{"compound": "β-cristobalite SiO2", "space_group": "#227", "method": "MACE-MPA-0+D3(BJ) (machine-learned potential)", "bulk modulus [GPa]": 148, "observed": "SiO2 (amorphous): bulk modulus = 36.5 GPa (isothermal)"}
{"compound": "Cd2HgS2Se", "space_group": "Imm2", "method": "PBE", "remark": "doubtful: the gap is so narrow that the bands may be inverted", "hole mass (harmonic mean over directions) [m_e]": 0.084}
{"compound": "cadmium zinc oxide CdZn3O4", "space_group": "#8", "method": "PBEsol", "volume [Å³/atom]": 12.8}
{"compound": "lutetium silver zinc phosphide LuAgZnP2", "space_group": "#156", "method": "PET-MAD-S 1.6 (machine-learned potential)", "volume [Å³/atom]": 18.6}
{"compound": "niobium tantalum silicide NbTa3Si4", "space_group": "#47", "system": "external pressure of 5 GPa", "method": "PBE", "density of states within about 0.2 eV of the Fermi level [states/eV per atom]": 0.404}
{"compound": "Be2YN2Cl", "space_group": "P-6m2", "method": "HSE06@PBE", "calculated smallest direct gap [eV]": 2.953}
{"compound": "Sc-Ga compound Sc2Ga", "space_group": "#194", "method": "PET-MAD-S 1.6 (machine-learned potential)", "elastic constant C44 [GPa]": 51.50, "Poisson's ratio (Hill average)": 0.245, "longitudinal speed of sound in a polycrystal [km/s]": 5.675, "transverse speed of sound in a polycrystal [km/s]": 3.298, "elastic Debye temperature [K]": 399.3}
{"compound": "scandium indium aluminum oxide ScIn2AlO6", "space_group": "#146", "method": "revPBE", "calculated smallest direct gap [eV]": 3.121}
{"compound": "zinc telluride ZnTe", "space_group": "#216", "method": "WC", "volume [Å³/atom]": 28.0, "observed": "volume = 28.22 Å³/atom (diffraction)"}
{"compound": "tin silicide SnSi3", "space_group": "#156", "system": "+3.6% uniaxial strain parallel to [1-100]", "method": "GFN1-xTB (tight binding)", "lowest optical phonon at the zone centre (negative if imaginary) [cm⁻¹]": 55.13}
{"compound": "TaCr2", "space_group": "P63/mmc", "system": "at 15 GPa", "method": "PBEsol", "lowest optical phonon at the zone centre (negative if imaginary) [cm⁻¹]": 91.93}
{"compound": "C2Si3", "space_group": "#8", "system": "-1.2% uniaxial strain parallel to [100]", "method": "revPBE", "density of states within about 0.2 eV of the Fermi level [states/eV per atom]": 0.120}
{"compound": "hafnium tin oxide Hf3SnO8", "space_group": "#65", "method": "LDA", "remark": "doubtful: it includes the strain energy of another functional's geometry", "energy of formation [eV/atom]": -3.32}
{"compound": "palladium cobalt silicide PdCoSi4", "space_group": "#166", "method": "PBEsol", "volume [Å³/atom]": 14.0}
{"compound": "TaSiC2", "space_group": "#6", "method": "r2SCAN", "volume [Å³/atom]": 12.3}
{"compound": "sodium silver chloride NaAgCl2", "space_group": "#164", "method": "PBEsol", "volume [Å³/atom]": 21.0}
{"compound": "mercury indium telluride HgIn2Te4", "space_group": "#40", "method": "r2SCAN", "density [g/cm³]": 6.132, "mean distance to the nearest neighbour [Å]": 2.803, "lattice constant a [Å]": 9.014, "lattice constant b [Å]": 8.974, "lattice constant c [Å]": 12.60, "observed": "HgIn2Te4 (tetragonal, chalcopyrite type, I-4): density = 6.34 g/cm³ (directly measured)"}
{"compound": "SnGe4SiN8", "space_group": "#12", "system": "(010) in-plane biaxial strain of +2.4%", "method": "PBE", "hole mass (harmonic mean over directions) [m_e]": 0.779, "energy relative to the unstrained cell [meV/atom]": 16.56, "mean in-plane stress, positive in tension [GPa]": 10.59}
{"compound": "Ti2GeSi3", "space_group": "C2", "method": "PBEsol", "density of states within about 0.2 eV of the Fermi level [states/eV per atom]": 0.367}
{"compound": "WOTe", "space_group": "P-6m2", "system": "on the lattice of WOSe", "method": "rev-vdW-DF2", "mean distance to the nearest neighbour [Å]": 2.412, "mean distance from the Te site to its 3 nearest neighbours [Å]": 2.713}
{"compound": "Mg-Cd-Pb compound Mg2CdPb", "space_group": "#216", "method": "PBEsol", "energy of formation [eV/atom]": 0.02}
{"compound": "strontium magnesium cobalt oxide Sr3MgCoO6", "space_group": "#167", "system": "ferromagnetic (0001) planes stacked antiferromagnetically", "method": "PBEsol", "net moment [μB/atom]": 0.00}
{"compound": "WAl", "space_group": "P4/mmm", "system": "on the lattice of TiAl", "method": "PBE", "density of states within about 0.2 eV of the Fermi level [states/eV per atom]": 0.808, "mean Fermi velocity [10⁵ m/s]": 5.702, "elastic constant C11 [GPa]": 282.8, "elastic constant C12 [GPa]": 66.61, "elastic constant C13 [GPa]": 135.2, "elastic constant C33 [GPa]": 200.7}
{"compound": "hafnium platinum silicide Hf5Pt3Si8", "space_group": "#6", "system": "in the Ti5Pt3Si8 lattice", "method": "rev-vdW-DF2", "density of states within about 0.4 eV of the Fermi level [states/eV per atom]": 0.341}
{"compound": "HfCs4GeCl12", "space_group": "#166", "method": "HSE06", "calculated smallest direct gap [eV]": 3.964}
{"compound": "La5Si5I3", "space_group": "#12", "system": "(001) in-plane biaxial strain of -3%", "method": "PET-OMat-S (machine-learned potential)", "energy relative to the unstrained cell [meV/atom]": 12.54, "mean in-plane stress, positive in tension [GPa]": -2.322}
{"compound": "bct Sn", "space_group": "#139", "method": "PBEsol", "lattice constant a [Å]": 3.898, "lattice constant c [Å]": 3.430, "density [g/cm³]": 7.562, "mean distance to the nearest neighbour [Å]": 3.247, "shortest distance from Sn to another atom [Å]": 3.247, "observed": "a = 3.182, c = 5.831 Å (diffraction); Sn (white tin, I41/amd): density = 7.3 g/cm³ (293 K)"}
{"compound": "lanthanum gold oxide LaAuO2", "space_group": "#166", "method": "PBE", "volume [Å³/atom]": 19.9}
{"compound": "IrCo2", "space_group": "P-3m1", "method": "LDA", "remark": "not the ground state", "net moment [μB/atom]": 0.93}
{"compound": "rock-salt InAs", "space_group": "Fm-3m", "system": "-1.6% uniaxial strain along [110]", "method": "PET-MAD-S 1.6 (machine-learned potential)", "volume [Å³/atom]": 22.9, "observed": "unstrained InAs (F-43m): volume = 27.79 Å³/atom (diffraction)"}
{"compound": "Ti-Ta-W-Al compound TiTaWAl9", "space_group": "#42", "method": "RPBE", "remark": "doubtful: it includes the strain energy of another functional's geometry", "energy of formation [eV/atom]": -0.29}
{"compound": "SiGe", "space_group": "#51", "system": "(100) in-plane biaxial strain of -1.2%", "method": "PBEsol", "longest distance from Ge to its first shell of neighbours [Å]": 2.434, "strain normal to the (100) plane [%]": 0.634}